First-principles data

## RhLuNaSb (No. 215)
PBEsol+DMFT results
largest lasting moment of a d shell in the paramagnet: 0.057 μB
largest instantaneous moment of a d shell: 1.129 μB
mass enhancement of the quasiparticles: 1.054

## EuAg2Si2 (I4/mmm), -0.8% biaxial strain in the (110) plane
PBEsol results
volume: 18.5 Å³/atom
expt.: unstrained EuAg2Si2 (I4/mmm): volume = 19.48 Å³/atom (diffraction)

## Sr2GeO4 (strontium orthogermanate) (No. 14)
SCAN results
remark: doubtful: it includes the strain energy of another functional's geometry
formation energy: -2.78 eV/atom

## Ge6SSe3Te2 (No. 156), ε_biax = +2% in the (0001) plane
PBEsol results
energy relative to the unstrained cell: 5.749 meV/atom
mean in-plane stress, positive in tension: 2.101 GPa